DFT results

* tetragonal Fe4Rh5Zn in P4/mmm, tetragonal: r2SCAN electronic density of states near the Fermi level (within about 0.2 eV) 0.469 states/eV per atom, spin polarization near the Fermi level -67.62 %, highest spin magnetic moment among all atomic sites 3.467 μB
* NaCaClBr2 in Cmcm: PBEsol E_form -2.1 eV per atom
* tetragonal BaYBi(001) slab in I4/mmm, tetragonal, 9.1 Å film: PBEsol electronic density of states near the Fermi level (within about 0.2 eV) 1.635 states/eV per atom
* monoclinic Mg2VBr6 in C2/m, monoclinic, 2D form, 1 layer: r²SCAN+D3(BJ) electron affinity (EA) 2.9 eV
* monoclinic Zr2Ti3Ge4(010) slab in P21/c, monoclinic, 13.8 Å film: PBEsol electronic density of states near the Fermi level (within about 0.2 eV) 0.764 states/eV per atom
* tetragonal Ti2Al3(110) slab in P4/m, tetragonal, 8.9 Å film: HSE06 electronic density of states near the Fermi level (within about 0.2 eV) 0.532 states/eV per atom
* orthorhombic Pb2SeTe in Pmmn, orthorhombic, neutral fluorine interstitial (F(i)), 32-atom cell: r2SCAN largest displacement of a host atom 0.389 Å
* YRh2GaSi in P4/nmm, neutral Ga interstitial, 30-atom cell: rev-vdW-DF2 electronic density of states near the Fermi level (within about 0.4 eV) 0.416 states/eV per atom
* rhombohedral Rb3K2AgSb2(11-20) slab in R-3m, rhombohedral, 9.1 Å film: PBEsol electron affinity (EA) 2.7 eV
* tetragonal Fe2CuAl3 in P4/mmm, tetragonal: PBEsol B0 170 GPa
* orthorhombic barium trisulfide in Aea2, orthorhombic: HSE06 calculated electronic band gap 2.2 eV; vs measured: BaS3 (P-421m): band gap 2.6 eV (film, 295 K, optical transmission)
* tetragonal ScNb2Si2(100) slab in P4/mbm, tetragonal, 6.9 Å film: PBEsol γ_surf 2.7 J/m2